Computed values

| Formula | Space group | System | lab value | Method | Mean atomic volume [A^3/atom] |
|---|---|---|---|---|---|
| Au2 Cs1 O4 Rb1 | Amm2 | - | - | DFT-HSE06 | 23.7 |
| Cu1 Ga1 W4 | I422 | - | - | MACE-MPA-0 (machine-learned potential) | 14.8 |
| Be1 Hg3 S4 | I-42m | - | - | DFT-PBEsol | 22.0 |
| Bi2N | R-3m | - | - | r2SCAN+D3(BJ) | 21.4 |
| Al2 C4 Ti3 V3 | P-3m1 | - | - | r2SCAN+SOC | 11.8 |
| Ag2 In1 Sb2 Sn1 | R3m | - | - | PET-OMat-S (machine-learned potential) | 26.5 |
| K1 Na2 O4 V1 | I-42m | pressure: 2.5 GPa | - | LDA+U | 13.4 |
| CsRbV2N4 | F-43m | -1% uniaxial strain along [110] | - | DFT-HSE06 | 17.4 |
| Ag2 Al3 | I4/mmm | - | - | PET-MAD-S 1.6 (machine-learned potential) | 16.7 |
| wurtzite HgSe | - | - | HgSe (F-43m): volume = 28.07 Å³/atom (diffraction) | SCAN+rVV10 | 28.9 |
| Ga1 Li1 S1 Te1 | I212121 | - | - | DFT-PBEsol | 23.9 |
| C4 Hf1 Si3 | P-4m2 | - | - | DFT-HSE06 | 11.6 |